Computed values

* arsenopyrite-type FeAsSe: DFT-r2SCAN formation energy -0.24 eV per atom
* LiPdTl2 (P4/mmm): DFT-r2SCAN formation energy -0.23 eV per atom
* NaYbIn4 (P-6m2): DFT-PBE formation energy -0.27 eV per atom
* Hg3HfCl6 (P-1): HSE06+D3 formation energy -1.30 eV per atom
* ZrIn2 (Cmmm): DFT-r2SCAN formation energy -0.40 eV per atom [measured: ZrIn2 (I41/amd): formation enthalpy = -0.3959 eV/atom (298 K, drop solution calorimetry in liquid aluminium)]
* monoclinic TiW2NiB3 (#12): r²SCAN+rVV10 formation energy -0.63 eV per atom
* orthorhombic AgNbMoO6 (#46): DFT-r2SCAN formation energy -2.04 eV per atom
* Rb3Zr4Se8 (R3m): r²SCAN+rVV10 formation energy -1.59 eV per atom
* tetragonal TiNbCN (#123): DFT-r2SCAN formation energy -1.23 eV per atom
* rhombohedral Li2PtSi2 (#166): DFT-r2SCAN formation energy -0.54 eV per atom
* alpha-CuAlCl4: rev-vdW-DF2 formation energy -1.33 eV per atom
* orthorhombic NaLiBeF4 (#62): DFT-r2SCAN formation energy -3.29 eV per atom
* monoclinic La3ONSe2 (#12): DFT-HSE06 formation energy -2.47 eV per atom
* tetragonal Y4PSe3 (#139): DFT-r2SCAN formation energy -2.03 eV per atom
* orthorhombic BaMg4Pt (#63): r²SCAN+rVV10 formation energy -0.36 eV per atom
* tetragonal GaAsCl8 (#81): r²SCAN+D4 formation energy -0.95 eV per atom
* tetragonal Zr4PdCd (#123): DFT-r2SCAN formation energy -0.31 eV per atom
* triclinic CaEr4Sn4Te11 (#2): DFT-r2SCAN formation energy -1.08 eV per atom
* monoclinic KTaMoO6 (#6): DFT-r2SCAN formation energy -2.52 eV per atom
* monoclinic BPO3F2 (#9): DFT-r2SCAN formation energy -2.63 eV per atom
* KTeO3 (Fm-3m): DFT-r2SCAN formation energy -1.34 eV per atom
* tetragonal Zr3In (#139): DFT-PBE formation energy -0.23 eV per atom
* cubic Rh2TiGa (#225): DFT-r2SCAN formation energy -0.92 eV per atom
* monoclinic CuTaN2 (#11): DFT-PBEsol formation energy -0.63 eV per atom